Crystal & Symmetry & System & Functional & Formation energy [eV/atom] & experiment \\
\hline
Cu2PdO4 & I4_1/a & - & r2SCAN+U & -0.55 & - \\
NaPd3Tl5 & C2/m & no spin & r2SCAN & -0.17 & - \\
BeCo2O4 & Pnma & - & r2SCAN & -1.80 & - \\
TbB3O6 & Pca2_1 & - & r2SCAN & -2.96 & - \\
BaMg2WN4 & I-42m & - & r2SCAN & -1.00 & - \\
ScSb & F-43m & - & HSE06+D3 & -0.48 & ScSb (Fm-3m): formation enthalpy = -224 kJ/mol (298 K, direct synthesis calorimetry) \\
Ag2HgSiTe4 & Pmn2_1 & - & r2SCAN & -0.14 & - \\
Cs3Ga2(AsO4)3 & Cmc2_1 & - & r2SCAN & -1.80 & - \\
ScSbTe3 & Fddd & - & HSE06 & -0.75 & - \\
Hg2GeTe4 & I-42m & - & r2SCAN+rVV10 & -0.10 & - \\
CdInAsTe & R3m & - & r2SCAN & -0.44 & - \\
Ag2PdPtS4 & Pbam & - & HSE06 & -0.32 & - \\
ScAl4C4 & P-3m1 & - & r2SCAN & -0.27 & - \\
Rb4Ge2Sb2OS7I2 & P1 & - & r2SCAN+rVV10 & -1.01 & - \\
zinc-blende BN & - & - & HSEsol & -1.42 & formation enthalpy = -266.9 kJ/mol, or -1.383 eV/atom (powder, 298.15 K, fluorine bomb calorimetry) \\
Bi3AlO6 & Cmc21 & - & r2SCANh & -1.68 & - \\